Relaxed structures from a DFT study of Sc on B's site in BAs (F-43m)

They can include metastable forms and reference structures, such as a clean host or a free molecule. Learned potentials proposed many of the starting structures, and made any amorphous part.

A periodic cell (As64B63Sc, charge +1, atomic moments summing to 0.6 μB), relaxed in r2SCAN with forces of up to 0.13 eV/Å left:
128
Lattice="-9.5689 0 9.5689 0 9.5689 9.5689 -9.5689 9.5689 0" pbc="T T T"
B -4.783 4.781 0.003
B -4.788 2.392 2.395
B -0.02 2.368 2.369
B -7.174 4.778 2.395
B -2.395 4.789 2.396
B -4.779 7.172 2.395
B -7.198 9.556 2.372
B -9.558 7.117 2.469
B -12.021 9.577 2.473
As -3.588 3.59 3.588
As -5.98 5.982 3.588
As -8.368 8.37 3.605
As -10.772 10.771 3.606
B -4.784 0.001 4.785
B -2.396 2.396 4.792
B -9.566 4.781 4.785
B -4.787 4.781 4.782
B -0.004 4.764 4.767
B -11.964 7.171 4.793
B -7.173 7.172 4.791
B -2.403 7.166 4.771
B -9.572 9.565 4.79
B -4.803 9.567 4.766
B -7.188 11.949 4.772
As -5.981 3.59 5.979
As -8.374 5.984 5.983
As -3.591 5.981 5.977
As -10.766 8.373 5.982
As -5.988 8.379 5.978
As -13.154 10.765 5.983
As -8.377 10.764 5.98
As -10.761 13.152 5.98
B -9.563 2.466 7.122
B -16.665 9.577 7.118
B -4.777 2.396 7.172
B -11.964 4.791 7.173
B -7.172 4.789 7.173
B -2.403 4.773 7.166
B -14.345 7.171 7.174
B -9.571 7.176 7.178
B -4.796 7.166 7.166
B -11.96 9.565 7.178
B -7.181 9.569 7.179
B -9.568 11.956 7.18
B -4.797 11.969 7.178
B -7.168 14.338 7.179
As -8.37 3.606 8.366
As -10.766 5.983 8.371
As -5.987 5.981 8.376
As -13.155 8.372 8.372
As -8.375 8.373 8.372
As -3.654 8.383 8.378
As -15.531 10.771 8.367
As -10.765 10.764 8.372
As -5.989 10.772 8.371
As -8.367 13.149 8.372
As -13.157 13.152 8.376
As -10.755 15.481 8.381
Sc -0.919 8.63 8.651
B -7.202 2.366 9.548
B -12.016 2.467 9.575
B -9.572 4.788 9.566
B -4.804 4.762 9.564
B -16.668 7.115 9.58
B -11.96 7.176 9.567
B -7.181 7.178 9.57
B -14.348 9.565 9.566
B -9.569 9.568 9.569
B -4.805 9.585 9.587
B -11.958 11.956 9.57
B -7.176 11.959 9.574
B -9.549 14.331 9.589
B -12.016 16.693 9.633
As -10.771 3.605 10.768
As -13.154 5.984 10.764
As -8.377 5.981 10.761
As -15.533 8.371 10.77
As -10.765 8.373 10.762
As -5.989 8.373 10.769
As -17.958 10.749 10.752
As -13.158 10.764 10.761
As -8.372 10.765 10.765
As -3.588 10.772 10.771
As -15.572 13.136 10.759
As -10.765 13.149 10.771
As -5.981 13.157 10.765
As -13.197 15.511 10.793
As -8.366 15.55 10.772
As -10.824 17.885 11.028
B -7.19 4.771 11.949
B -9.569 7.178 11.957
B -4.799 7.176 11.968
B -11.959 9.569 11.956
B -7.177 9.57 11.961
B -14.367 11.948 11.951
B -9.564 11.958 11.961
B -11.959 14.338 11.97
As -13.16 8.38 13.149
As -8.368 8.373 13.148
As -15.57 10.757 13.138
As -10.767 10.772 13.148
As -17.949 13.137 13.137
As -13.172 13.15 13.149
As -15.558 15.535 13.148
As -10.761 5.981 13.15
As -5.982 10.766 13.156
As -8.372 13.157 13.156
As -10.768 15.519 13.19
As -13.188 17.937 13.189
B -7.169 7.176 14.338
B -9.551 9.585 14.332
B -11.96 11.969 14.34
B -7.175 11.96 14.35
B -14.358 14.347 14.348
As -10.761 8.382 15.482
As -13.196 10.792 15.511
As -15.556 13.15 15.534
As -10.769 13.187 15.521
As -17.912 15.512 15.51
As -13.161 15.546 15.545
As -15.517 17.937 15.518
As -8.368 10.771 15.551
B -12.012 9.645 16.694
B -19.071 16.695 16.69
As -10.817 11.012 17.891
As -13.185 13.187 17.937
As -15.516 15.519 17.939
As -17.679 17.885 17.885

A periodic cell (As27B26Sc), relaxed in r2SCAN with forces of up to 0.30 eV/Å left:
54
Lattice="-7.1767 0 7.1767 0 7.1767 7.1767 -7.1767 7.1767 0" pbc="T T T"
B -4.758 2.428 2.414
B -7.135 4.756 2.48
B -9.606 7.226 2.482
As -3.554 3.625 3.605
As -5.955 6.007 3.6
As -8.347 8.4 3.6
B -7.139 2.482 4.76
B -9.552 4.808 4.806
B -4.749 4.819 4.806
B -11.88 7.22 4.761
B -7.16 7.196 4.805
B -9.536 9.609 4.806
As -5.951 3.619 5.99
As -8.356 6.001 5.991
As -3.58 6.033 6.011
As -10.736 8.406 5.989
As -5.962 8.392 5.988
As -8.321 10.777 6.01
Sc -0.724 6.459 6.525
B -9.592 2.484 7.205
B -11.882 4.77 7.204
B -7.156 4.812 7.191
B -9.547 7.2 7.191
B -4.771 7.219 7.215
B -12.012 9.521 7.191
B -7.138 9.586 7.214
B -9.611 11.92 7.253
As -13.288 8.24 8.227
As -8.346 3.613 8.385
As -10.743 6.007 8.387
As -5.963 6.002 8.385
As -8.354 8.392 8.385
As -3.561 8.406 8.391
As -10.819 10.713 8.37
As -5.954 10.799 8.389
As -8.529 13.011 8.696
B -12.009 7.208 9.519
B -14.323 9.524 9.519
B -9.537 4.819 9.593
B -7.14 7.217 9.588
B -9.56 9.586 9.58
B -11.947 11.975 9.58
As -10.805 8.385 10.713
As -13.144 10.728 10.715
As -8.331 6.023 10.775
As -5.948 8.409 10.78
As -8.346 10.778 10.777
As -10.759 13.191 10.78
B -9.599 7.288 11.928
B -14.238 11.934 11.928
B -11.946 9.586 11.973
As -8.489 8.677 13.026
As -12.87 13.055 13.031
As -10.754 10.785 13.179

A periodic cell (As27B26Sc, charge +2), relaxed in HSE06 with forces of up to 0.30 eV/Å left:
54
Lattice="-7.1767 0 7.1767 0 7.1767 7.1767 -7.1767 7.1767 0" pbc="T T T"
Sc -7.178 7.196 0.836
As -3.587 3.591 3.516
As -6.013 6.014 3.52
As -8.337 8.344 3.52
B -2.381 2.386 4.688
B -4.794 4.794 4.689
B -7.175 7.179 4.754
As -5.992 3.637 5.906
As -8.366 5.987 5.948
As -3.638 5.995 5.903
As -10.714 8.362 5.904
As -5.983 8.372 5.949
As -8.361 10.721 5.906
B -4.695 2.48 6.975
B -2.485 4.696 6.976
B -7.169 4.8 7.149
B -9.554 7.183 7.148
B -4.796 7.175 7.148
B -7.182 9.558 7.148
As -8.37 3.609 8.325
As -10.745 5.982 8.326
As -5.991 5.996 8.345
As -8.36 8.362 8.345
As -3.605 8.376 8.326
As -5.98 10.749 8.325
As -10.766 10.765 8.445
As -12.703 8.83 8.558
As -8.826 12.701 8.555
B -7.146 2.462 9.545
B -9.553 4.799 9.544
B -11.9 7.202 9.542
B -2.45 7.155 9.542
B -4.797 9.559 9.544
B -7.203 11.899 9.542
B -4.822 4.827 9.582
B -7.176 7.179 9.559
B -9.53 9.53 9.583
As -8.366 5.988 10.75
As -5.985 8.37 10.748
As -10.721 8.374 10.81
As -8.369 10.721 10.809
As -13.158 10.816 10.812
As -10.807 13.16 10.808
B -7.184 4.82 11.973
B -9.541 7.169 11.966
B -4.81 7.19 11.966
B -7.168 9.54 11.969
B -11.953 9.579 11.96
B -9.573 11.956 11.96
As -8.365 8.364 13.168
As -10.764 10.768 13.16
As -13.162 13.173 13.172
B -9.571 9.575 14.318
B -11.955 11.96 14.319

A periodic cell (As27B26Sc, charge +1, net moment 1 μB), relaxed in HSE06:
54
Lattice="-7.1767 0 7.1767 0 7.1767 7.1767 -7.1767 7.1767 0" pbc="T T T"
B -4.743 2.406 2.397
B -7.122 4.758 2.449
B -9.569 7.204 2.451
As -3.543 3.606 3.582
As -5.937 5.997 3.588
As -8.327 8.386 3.59
B -7.13 2.462 4.756
B -9.527 4.796 4.788
B -4.749 4.792 4.776
B -11.861 7.198 4.752
B -7.132 7.19 4.79
B -9.531 9.578 4.776
As -5.94 3.613 5.971
As -8.33 5.996 5.973
As -3.62 6.009 5.98
As -10.711 8.385 5.97
As -5.936 8.388 5.975
As -8.316 10.706 5.982
Sc -0.938 6.208 6.22
B -11.951 9.55 7.149
B -9.56 2.457 7.184
B -11.87 4.764 7.182
B -7.133 4.808 7.174
B -9.519 7.19 7.176
B -4.754 7.213 7.202
B -7.112 9.571 7.201
B -9.588 11.915 7.227
As -13.148 8.358 8.341
As -8.324 3.609 8.362
As -10.717 5.995 8.363
As -5.938 5.997 8.368
As -8.328 8.385 8.367
As -3.537 8.395 8.375
As -10.768 10.733 8.383
As -5.931 10.789 8.374
As -8.38 13.127 8.605
B -11.948 7.181 9.537
B -14.32 9.555 9.541
B -9.532 4.792 9.557
B -7.115 7.209 9.561
B -9.524 9.576 9.567
B -11.925 11.977 9.568
As -8.324 5.999 10.691
As -10.761 8.394 10.723
As -13.108 10.741 10.722
As -5.934 8.393 10.775
As -8.33 10.774 10.764
As -10.726 13.169 10.766
B -9.574 7.262 11.903
B -14.234 11.927 11.904
B -11.919 9.583 11.964
As -8.355 8.597 13.13
As -12.907 13.146 13.122
As -10.722 10.78 13.156

A periodic cell (As27B26Sc), relaxed in HSE06:
54
Lattice="-7.1767 0 7.1767 0 7.1767 7.1767 -7.1767 7.1767 0" pbc="T T T"
Sc -0.665 0.665 0.702
As -3.564 3.567 3.551
As -5.956 5.959 3.559
As -8.333 8.338 3.578
B -4.761 4.763 4.763
B -7.142 7.146 4.773
B -9.546 9.55 4.751
As -5.958 3.566 5.947
As -3.564 5.96 5.947
As -10.74 8.354 5.944
As -8.348 10.745 5.944
As -8.356 5.966 5.956
As -5.962 8.36 5.956
B -7.143 4.774 7.144
B -4.769 7.147 7.144
B -11.876 9.605 7.134
B -9.601 11.877 7.134
B -9.547 7.166 7.159
B -7.162 9.551 7.159
As -8.341 3.585 8.323
As -10.746 5.96 8.337
As -5.962 5.967 8.348
As -3.58 8.346 8.323
As -8.357 8.361 8.35
As -5.957 10.75 8.337
As -10.755 10.758 8.343
As -12.837 8.5 8.494
As -8.5 12.838 8.493
B -9.546 4.761 9.54
B -7.16 7.165 9.546
B -4.758 9.551 9.54
B -11.873 7.138 9.607
B -14.272 9.598 9.591
B -9.552 9.556 9.555
B -7.136 11.876 9.605
B -11.953 11.957 9.563
B -9.595 14.281 9.593
As -8.35 5.959 10.733
As -5.955 8.356 10.733
As -10.75 8.352 10.754
As -13.153 10.81 10.795
As -8.347 10.752 10.753
As -10.806 13.158 10.797
B -9.594 7.149 11.878
B -11.953 9.566 11.948
B -7.147 9.595 11.88
B -9.56 11.956 11.948
B -14.332 12.007 12.001
B -12.002 14.337 12.002
As -8.491 8.491 12.854
As -10.805 10.81 13.136
As -13.29 13.296 13.27
B -9.596 9.602 14.247
B -12.008 12.012 14.318

A periodic cell (As27B26Sc, charge -1, net moment 1 μB), relaxed in HSE06 with forces of up to 0.11 eV/Å left:
54
Lattice="-7.1767 0 7.1767 0 7.1767 7.1767 -7.1767 7.1767 0" pbc="T T T"
Sc -1.016 1.018 1.005
As -3.569 3.569 3.547
As -5.961 5.965 3.545
As -8.33 8.359 3.634
B -4.768 4.768 4.764
B -7.137 7.145 4.78
B -9.557 9.558 4.771
As -3.559 5.958 5.947
As -5.958 3.555 5.952
As -8.348 5.963 5.958
As -10.75 8.353 5.952
As -5.958 8.355 5.955
As -8.349 10.756 5.95
B -7.131 4.781 7.149
B -4.783 7.135 7.141
B -9.546 7.164 7.157
B -11.897 9.581 7.166
B -7.16 9.552 7.156
B -9.581 11.898 7.162
As -8.317 3.657 8.348
As -10.757 5.966 8.332
As -3.674 8.335 8.33
As -8.351 8.356 8.348
As -10.747 10.752 8.347
As -5.962 10.762 8.332
As -5.955 5.958 8.35
As -12.979 8.399 8.391
As -8.393 12.969 8.379
B -9.557 4.78 9.541
B -7.156 7.159 9.548
B -4.783 9.562 9.545
B -11.901 7.17 9.578
B -14.244 9.639 9.62
B -9.547 9.553 9.553
B -7.163 11.904 9.573
B -11.935 11.952 9.564
B -9.635 14.265 9.591
As -8.349 5.956 10.738
As -10.743 8.352 10.744
As -5.952 8.352 10.739
As -8.344 10.746 10.743
As -13.126 10.804 10.8
As -10.786 13.145 10.795
B -9.573 7.161 11.892
B -7.158 9.569 11.893
B -9.545 11.942 11.949
B -11.933 9.557 11.952
B -14.312 11.983 11.981
B -11.975 14.316 11.98
As -8.362 8.363 12.939
As -10.774 10.783 13.139
As -13.239 13.244 13.222
B -9.594 9.569 14.231
B -11.98 11.986 14.294

A periodic cell (As27B26Sc, charge -2), relaxed in HSE06:
54
Lattice="-7.1767 0 7.1767 0 7.1767 7.1767 -7.1767 7.1767 0" pbc="T T T"
Sc -6.072 6.079 1.058
As -3.608 3.621 3.525
As -8.388 8.39 3.538
As -6.066 5.98 3.628
B -2.41 2.419 4.749
B -4.801 4.807 4.757
B -7.218 7.209 4.779
As -5.995 3.596 5.941
As -8.39 6.002 5.945
As -3.598 5.999 5.946
As -10.785 8.398 5.931
As -8.388 10.803 5.944
As -6.007 8.393 5.953
B -11.887 4.839 7.048
B -7.188 4.801 7.147
B -9.552 7.228 7.122
B -4.803 7.192 7.149
B -7.227 9.573 7.149
B -4.772 2.448 7.157
B -2.445 4.779 7.169
As -8.382 3.586 8.329
As -10.619 6.041 8.299
As -5.999 5.998 8.341
As -8.396 8.401 8.343
As -3.591 8.388 8.328
As -13.144 8.522 8.348
As -10.779 10.773 8.34
As -6.086 10.685 8.361
As -8.495 13.136 8.38
B -9.555 4.796 9.534
B -4.8 4.799 9.547
B -7.192 7.199 9.544
B -11.842 7.27 9.541
B -4.801 9.581 9.526
B -7.171 2.438 9.558
B -2.437 7.172 9.563
B -9.601 9.57 9.567
B -7.308 11.865 9.647
As -8.392 6.001 10.737
As -5.994 8.4 10.731
As -13.18 10.783 10.739
As -10.781 13.177 10.738
As -10.747 8.373 10.785
As -8.412 10.715 10.805
B -7.179 4.797 11.898
B -4.781 7.192 11.889
B -11.98 9.588 11.949
B -9.553 7.214 11.973
B -7.214 9.543 11.978
B -9.598 11.965 11.952
As -13.19 13.205 12.963
As -10.76 10.759 13.144
As -8.286 8.282 13.217
B -9.549 9.547 14.287

A periodic cell (As27B26Sc, charge -4), relaxed in HSE06 with forces of up to 0.15 eV/Å left:
54
Lattice="-7.1767 0 7.1767 0 7.1767 7.1767 -7.1767 7.1767 0" pbc="T T T"
B -4.769 2.421 2.41
B -7.187 4.783 2.442
B -9.57 7.161 2.427
As -3.574 3.613 3.591
As -5.967 5.989 3.595
As -8.372 8.392 3.59
B -7.177 2.425 4.809
B -9.557 4.797 4.803
B -4.791 4.788 4.811
B -11.903 7.206 4.796
B -7.17 7.19 4.801
B -9.593 9.56 4.813
B -4.77 9.579 4.808
As -5.963 3.584 5.994
As -3.697 5.95 6.025
As -8.359 5.995 5.995
Sc -1.106 6 6.007
As -10.758 8.404 5.995
As -5.974 8.399 5.998
As -8.494 10.648 6.075
B -9.559 2.418 7.162
B -11.92 4.811 7.168
B -7.161 4.794 7.201
B -9.556 7.197 7.201
B -4.791 7.196 7.209
B -11.969 9.564 7.238
B -7.174 9.58 7.2
B -9.687 11.872 7.29
As -13.212 8.313 8.333
As -8.362 3.582 8.387
As -10.763 5.996 8.392
As -5.962 6 8.386
As -8.345 8.405 8.382
As -3.564 8.384 8.37
As -10.811 10.745 8.43
As -5.975 10.806 8.365
As -8.362 13.148 8.461
B -7.134 7.234 9.549
B -9.554 4.796 9.575
B -11.962 7.216 9.59
B -14.315 9.565 9.586
B -9.557 9.572 9.614
B -11.966 11.962 9.612
As -8.289 6.024 10.605
As -10.749 8.356 10.775
As -5.962 8.404 10.78
As -13.161 10.774 10.768
As -8.345 10.765 10.79
As -10.764 13.185 10.783
B -6.943 4.956 11.828
B -9.52 7.247 11.911
As -13 13.23 13.145
As -8.308 8.487 13.175
As -10.756 10.776 13.18

A periodic cell (As27B26Sc, charge -3, net moment 1 μB), relaxed in HSE06 with forces of up to 0.20 eV/Å left:
54
Lattice="-7.1767 0 7.1767 0 7.1767 7.1767 -7.1767 7.1767 0" pbc="T T T"
Sc -6.06 6.076 1.072
As -3.613 3.62 3.53
As -8.386 8.387 3.545
As -6.045 5.994 3.652
B -2.412 2.418 4.753
B -4.801 4.807 4.763
B -7.215 7.204 4.78
As -5.994 3.593 5.939
As -8.393 6.008 5.944
As -3.596 6 5.939
As -10.788 8.39 5.939
As -6.012 8.396 5.948
As -8.388 10.8 5.944
B -7.189 4.803 7.146
B -9.559 7.216 7.136
B -4.805 7.193 7.148
B -7.221 9.572 7.15
B -4.78 2.444 7.165
B -2.444 4.787 7.168
As -8.384 3.587 8.332
As -10.64 6.037 8.292
As -6.001 6 8.343
As -8.396 8.399 8.338
As -3.588 8.39 8.332
As -13.162 8.506 8.339
As -6.059 10.671 8.324
As -10.778 10.777 8.332
As -8.493 13.154 8.351
B -9.563 4.801 9.534
B -4.799 4.8 9.545
B -7.194 7.201 9.546
B -4.801 9.577 9.532
B -7.168 2.436 9.563
B -2.436 7.169 9.561
B -11.868 7.268 9.562
B -9.594 9.579 9.554
B -7.293 11.887 9.614
As -8.394 6 10.736
As -5.992 8.401 10.738
As -13.184 10.784 10.74
As -10.782 13.182 10.74
As -10.742 8.375 10.775
As -8.393 10.729 10.786
B -7.179 4.799 11.902
B -4.791 7.181 11.9
B -11.975 9.588 11.944
B -9.59 11.969 11.946
B -9.551 7.219 11.972
B -7.219 9.546 11.978
As -13.2 13.207 12.99
As -10.758 10.758 13.143
As -8.28 8.277 13.225
B -11.904 11.983 14.234
B -9.547 9.548 14.288

A periodic cell (As27B26Sc, charge +2), relaxed in DD-RSH-CAM:
54
Lattice="-7.1767 0 7.1767 0 7.1767 7.1767 -7.1767 7.1767 0" pbc="T T T"
Sc -7.184 7.185 0.848
As -3.587 3.591 3.516
As -6.016 6.016 3.516
As -8.335 8.341 3.517
B -2.379 2.385 4.686
B -4.795 4.797 4.686
B -7.175 7.179 4.756
As -5.992 3.639 5.903
As -8.369 5.985 5.946
As -3.639 5.997 5.901
As -10.712 8.361 5.901
As -5.982 8.374 5.946
As -8.359 10.72 5.903
B -4.694 2.481 6.968
B -2.481 4.7 6.968
B -7.167 4.803 7.148
B -9.553 7.185 7.148
B -4.798 7.173 7.147
B -7.183 9.556 7.148
As -8.37 3.611 8.323
As -10.744 5.983 8.324
As -5.989 5.995 8.348
As -8.361 8.364 8.348
As -3.607 8.375 8.324
As -5.981 10.747 8.323
As -10.763 10.768 8.441
As -12.7 8.833 8.556
As -8.824 12.703 8.554
B -7.148 2.461 9.543
B -9.554 4.799 9.544
B -11.901 7.2 9.54
B -2.451 7.156 9.541
B -4.797 9.559 9.544
B -7.202 11.897 9.542
B -4.82 4.826 9.585
B -7.175 7.179 9.56
B -9.531 9.533 9.585
As -8.366 5.987 10.749
As -5.984 8.37 10.749
As -10.718 8.37 10.81
As -8.365 10.718 10.812
As -13.163 10.818 10.813
As -10.81 13.165 10.811
B -7.183 4.824 11.977
B -9.537 7.169 11.969
B -4.816 7.189 11.971
B -7.168 9.536 11.974
B -11.953 9.58 11.956
B -9.574 11.956 11.956
As -8.362 8.359 13.178
As -10.764 10.768 13.157
As -13.168 13.178 13.184
B -9.573 9.576 14.319
B -11.955 11.959 14.32

A periodic cell (As27B26Sc, charge +1, net moment 1 μB), relaxed in DD-RSH-CAM with forces of up to 0.11 eV/Å left:
54
Lattice="-7.1767 0 7.1767 0 7.1767 7.1767 -7.1767 7.1767 0" pbc="T T T"
B -4.743 2.406 2.398
B -7.121 4.757 2.451
B -9.57 7.206 2.453
As -3.542 3.607 3.582
As -5.936 5.998 3.588
As -8.325 8.387 3.59
B -7.129 2.464 4.756
B -9.527 4.797 4.788
B -4.748 4.793 4.776
B -11.86 7.199 4.753
B -7.132 7.191 4.791
B -9.53 9.579 4.777
As -5.939 3.614 5.971
As -8.33 5.996 5.973
As -3.62 6.011 5.981
As -10.71 8.386 5.97
As -5.936 8.388 5.975
As -8.314 10.705 5.982
Sc -0.943 6.203 6.214
B -11.954 9.546 7.15
B -9.561 2.459 7.186
B -11.869 4.764 7.183
B -7.132 4.809 7.175
B -9.519 7.191 7.176
B -4.753 7.215 7.203
B -7.111 9.571 7.203
B -9.589 11.914 7.227
As -13.16 8.346 8.328
As -8.323 3.609 8.363
As -10.717 5.997 8.363
As -5.938 5.997 8.368
As -8.328 8.385 8.367
As -3.536 8.395 8.376
As -10.771 10.731 8.382
As -5.931 10.79 8.375
As -8.38 13.127 8.608
B -11.952 7.183 9.533
B -14.318 9.552 9.537
B -9.531 4.792 9.557
B -7.114 7.21 9.562
B -9.525 9.575 9.567
B -11.925 11.977 9.568
As -8.324 5.999 10.69
As -10.763 8.393 10.721
As -13.109 10.738 10.72
As -5.933 8.393 10.776
As -8.331 10.774 10.765
As -10.727 13.169 10.766
B -9.573 7.264 11.903
B -14.231 11.928 11.904
B -11.919 9.583 11.964
As -8.353 8.599 13.133
As -12.904 13.149 13.125
As -10.722 10.78 13.156

A periodic cell (As27B26Sc), relaxed in DD-RSH-CAM:
54
Lattice="-7.1767 0 7.1767 0 7.1767 7.1767 -7.1767 7.1767 0" pbc="T T T"
Sc -0.674 0.674 0.712
As -3.564 3.568 3.55
As -5.956 5.959 3.558
As -8.332 8.337 3.579
B -4.761 4.763 4.763
B -7.141 7.145 4.773
B -9.546 9.55 4.75
As -5.958 3.566 5.947
As -3.564 5.959 5.946
As -10.74 8.353 5.943
As -8.348 10.744 5.943
As -8.355 5.966 5.956
As -5.961 8.36 5.956
B -7.142 4.774 7.144
B -4.768 7.147 7.144
B -11.876 9.605 7.131
B -9.601 11.877 7.132
B -9.547 7.166 7.159
B -7.162 9.551 7.159
As -8.34 3.585 8.322
As -10.746 5.959 8.335
As -5.962 5.967 8.347
As -3.579 8.346 8.322
As -8.357 8.361 8.35
As -5.956 10.75 8.335
As -10.755 10.758 8.341
As -12.836 8.498 8.493
As -8.499 12.837 8.493
B -9.546 4.761 9.539
B -7.159 7.165 9.546
B -4.757 9.551 9.539
B -11.872 7.135 9.608
B -14.272 9.598 9.592
B -9.552 9.556 9.555
B -7.133 11.875 9.605
B -11.952 11.956 9.563
B -9.595 14.281 9.594
As -8.349 5.958 10.732
As -5.954 8.355 10.733
As -10.749 8.351 10.754
As -13.153 10.811 10.796
As -8.346 10.752 10.752
As -10.808 13.158 10.799
B -9.594 7.147 11.877
B -11.953 9.565 11.948
B -7.146 9.596 11.88
B -9.559 11.956 11.948
B -14.331 12.009 12.004
B -12.005 14.336 12.005
As -8.49 8.489 12.853
As -10.806 10.81 13.135
As -13.298 13.304 13.277
B -9.596 9.601 14.246
B -12.01 12.015 14.316

A periodic cell (As27B26Sc, charge -1, net moment 1 μB), relaxed in DD-RSH-CAM with forces of up to 0.12 eV/Å left:
54
Lattice="-7.1767 0 7.1767 0 7.1767 7.1767 -7.1767 7.1767 0" pbc="T T T"
Sc -1.019 1.021 1.011
As -3.57 3.569 3.546
As -5.96 5.964 3.546
As -8.328 8.359 3.636
B -4.767 4.768 4.766
B -7.135 7.144 4.782
B -9.557 9.558 4.77
As -3.559 5.958 5.946
As -8.349 10.755 5.949
As -5.959 3.555 5.952
As -8.348 5.963 5.958
As -10.75 8.352 5.951
As -5.958 8.356 5.955
B -7.131 4.781 7.149
B -4.783 7.135 7.141
B -9.546 7.164 7.157
B -11.896 9.58 7.165
B -7.16 9.552 7.156
B -9.581 11.897 7.16
As -8.317 3.658 8.347
As -10.757 5.966 8.331
As -5.956 5.959 8.35
As -3.674 8.337 8.328
As -8.351 8.356 8.347
As -10.747 10.752 8.346
As -5.961 10.762 8.331
As -12.977 8.394 8.388
As -8.389 12.968 8.375
B -9.558 4.779 9.542
B -7.156 7.159 9.549
B -4.783 9.563 9.546
B -11.9 7.168 9.58
B -14.243 9.637 9.62
B -9.547 9.553 9.553
B -7.161 11.903 9.575
B -11.935 11.952 9.564
B -9.634 14.265 9.591
As -8.349 5.956 10.737
As -10.742 8.352 10.744
As -5.952 8.352 10.738
As -8.344 10.746 10.743
As -13.127 10.805 10.799
As -10.787 13.147 10.794
B -9.573 7.16 11.893
B -7.157 9.569 11.894
B -9.545 11.943 11.949
B -11.934 9.557 11.951
B -14.313 11.984 11.982
B -11.976 14.317 11.981
As -8.356 8.357 12.94
As -10.776 10.785 13.138
As -13.245 13.249 13.226
B -9.595 9.571 14.229
B -11.982 11.988 14.294

A periodic cell (As27B26Sc, charge -2), relaxed in DD-RSH-CAM:
54
Lattice="-7.1767 0 7.1767 0 7.1767 7.1767 -7.1767 7.1767 0" pbc="T T T"
Sc -6.075 6.081 1.06
As -3.607 3.62 3.526
As -8.388 8.391 3.539
As -6.065 5.98 3.632
B -2.41 2.418 4.752
B -4.799 4.806 4.757
B -7.219 7.211 4.781
As -5.995 3.597 5.939
As -8.39 6.001 5.945
As -3.598 6 5.944
As -10.785 8.398 5.932
As -8.387 10.803 5.945
As -6.006 8.393 5.953
B -7.188 4.801 7.147
B -9.553 7.226 7.123
B -4.803 7.192 7.149
B -7.226 9.573 7.149
B -4.771 2.449 7.155
B -2.445 4.78 7.168
As -8.383 3.586 8.328
As -10.622 6.036 8.3
As -6 5.998 8.341
As -8.395 8.4 8.343
As -3.591 8.389 8.327
As -13.149 8.524 8.344
As -10.779 10.774 8.34
As -6.081 10.684 8.359
As -8.498 13.142 8.377
B -9.556 4.794 9.536
B -4.8 4.8 9.547
B -7.192 7.199 9.545
B -11.846 7.268 9.545
B -4.798 9.581 9.528
B -7.174 2.439 9.561
B -2.439 7.174 9.566
B -9.6 9.57 9.566
B -7.306 11.87 9.645
As -8.393 6 10.736
As -5.994 8.4 10.73
As -13.181 10.783 10.74
As -10.782 13.176 10.739
As -10.746 8.372 10.783
As -8.409 10.715 10.803
B -7.181 4.797 11.898
B -4.782 7.193 11.89
B -11.979 9.587 11.947
B -9.596 11.965 11.95
B -9.552 7.213 11.974
B -7.212 9.543 11.978
As -13.198 13.211 12.964
As -10.758 10.757 13.141
As -8.28 8.279 13.218
B -11.889 12.008 14.223
B -9.547 9.545 14.286

A periodic cell (As27B26Sc, charge -4), relaxed in DD-RSH-CAM with forces of up to 0.11 eV/Å left:
54
Lattice="-7.1767 0 7.1767 0 7.1767 7.1767 -7.1767 7.1767 0" pbc="T T T"
B -4.769 2.42 2.416
B -7.186 4.787 2.443
B -9.57 7.162 2.433
As -3.572 3.613 3.588
As -5.968 5.991 3.594
As -8.37 8.391 3.588
B -7.175 2.428 4.811
B -9.557 4.797 4.803
B -4.79 4.793 4.808
B -11.91 7.195 4.801
B -7.17 7.192 4.805
B -9.582 9.563 4.808
As -5.961 3.588 5.992
As -8.359 5.995 5.993
As -3.696 5.964 6.021
Sc -1.116 6.015 6.018
As -10.756 8.403 5.993
As -5.967 8.4 5.999
As -8.456 10.654 6.05
B -9.56 2.421 7.164
B -11.921 4.809 7.172
B -7.161 4.796 7.202
B -9.554 7.196 7.203
B -4.792 7.198 7.215
B -11.967 9.563 7.234
B -7.162 9.579 7.206
B -9.673 11.885 7.273
As -13.221 8.304 8.317
As -8.363 3.583 8.384
As -10.763 5.997 8.388
As -5.963 6.001 8.387
As -8.342 8.402 8.385
As -3.562 8.385 8.373
As -10.801 10.745 8.417
As -5.972 10.806 8.369
As -8.344 13.17 8.463
B -9.56 4.793 9.569
B -11.966 7.215 9.582
B -7.132 7.227 9.562
B -14.317 9.56 9.577
B -9.554 9.575 9.612
B -11.962 11.967 9.61
As -8.313 6.02 10.607
As -10.755 8.357 10.765
As -5.96 8.401 10.787
As -13.166 10.766 10.759
As -8.344 10.766 10.79
As -10.764 13.185 10.784
B -6.992 4.895 11.86
B -9.538 7.247 11.906
B -11.944 9.582 11.984
As -8.301 8.49 13.19
As -10.757 10.777 13.18
As -13.011 13.227 13.164

A periodic cell (As27B26Sc, charge -3, net moment 1 μB), relaxed in DD-RSH-CAM:
54
Lattice="-7.1767 0 7.1767 0 7.1767 7.1767 -7.1767 7.1767 0" pbc="T T T"
Sc -6.065 6.076 1.071
As -3.611 3.619 3.532
As -8.388 8.391 3.547
As -6.044 6.003 3.661
B -2.413 2.418 4.754
B -4.799 4.806 4.76
B -7.221 7.209 4.785
As -5.993 3.596 5.939
As -8.393 6.004 5.944
As -3.599 5.998 5.938
As -10.788 8.391 5.939
As -6.011 8.396 5.948
As -8.39 10.799 5.941
B -7.189 4.803 7.148
B -9.557 7.218 7.134
B -4.804 7.194 7.149
B -7.225 9.57 7.146
B -4.776 2.447 7.163
B -2.446 4.784 7.165
As -8.386 3.589 8.332
As -10.64 6.035 8.291
As -5.999 6.001 8.343
As -8.396 8.398 8.339
As -3.589 8.39 8.332
As -13.163 8.514 8.341
As -6.056 10.666 8.32
As -10.777 10.777 8.338
As -8.5 13.154 8.353
B -9.566 4.8 9.536
B -4.799 4.801 9.546
B -7.194 7.199 9.546
B -4.798 9.58 9.535
B -7.172 2.439 9.567
B -2.437 7.173 9.565
B -11.873 7.262 9.568
B -9.59 9.58 9.557
B -7.287 11.89 9.614
As -8.394 5.999 10.734
As -5.992 8.399 10.735
As -13.18 10.783 10.741
As -10.78 13.178 10.74
As -10.743 8.376 10.772
As -8.388 10.732 10.783
B -7.181 4.795 11.9
B -4.787 7.182 11.899
B -11.973 9.587 11.945
B -9.588 11.966 11.946
B -9.555 7.214 11.969
B -7.213 9.549 11.976
As -13.201 13.207 12.984
As -10.758 10.756 13.141
As -8.28 8.278 13.218
B -11.905 11.977 14.235
B -9.547 9.547 14.288
